In experiments on Ag2Se (P212121), the volume is 19.80 Å³/atom (diffraction). beta-disilver selenide was studied in DFT (PBEsol), where its volume equals 19 Å^3/atom.
Within r2SCAN meta-GGA, trigonal In4NAs3 (P3m1) (P = 4.5 GPa) is found to have a volume of 24 Å^3/atom.
Within r2SCAN meta-GGA, orthorhombic V2Ru5Ir (Amm2) is found to have a volume of 13 Å^3/atom.
Within r2SCAN meta-GGA, tetragonal Ru2HfGe2 (I4/mmm) is found to have a volume of 16 Å^3/atom.
Experimentally, MnO (Fm-3m) has a volume of 10.97 Å³/atom (diffraction). zinc-blende manganous oxide was studied in DFT (PBEsol), where its volume equals 13 Å^3/atom.
Within PET-OMAD-S+D3(BJ) (machine-learned potential), orthorhombic Rb2TeS2 (Cmc21) (ε_biax = +3% in the (001) plane) is found to have a volume of 30 Å^3/atom.
Within DFT (PBEsol), orthorhombic K2Pt3Se4 (Fmmm) is found to have a volume of 26 Å^3/atom.
hexagonal ZrAuZn4 (P6/mmm) was studied in vdW-DF-C09, where its volume equals 15 Å^3/atom.
Within DFT (PBEsol), tetragonal SrMgSn3 (I-4m2) is found to have a volume of 29 Å^3/atom.
Within DFT (PBEsol), tetragonal W2Ge3 (I4/mmm) is found to have a volume of 15 Å^3/atom.
monoclinic ordered Cs0.5K1.5AuSb (Pm) was studied in SevenNet-l3i5 (machine-learned potential) (remark: doubtful: it relaxed to a cell whose proportions differ from the given one's by over 8%), where its volume equals 38 Å^3/atom.
cubic W6AlSi (Pm-3) was studied in r²SCAN+SOC, where its volume equals 15 Å^3/atom.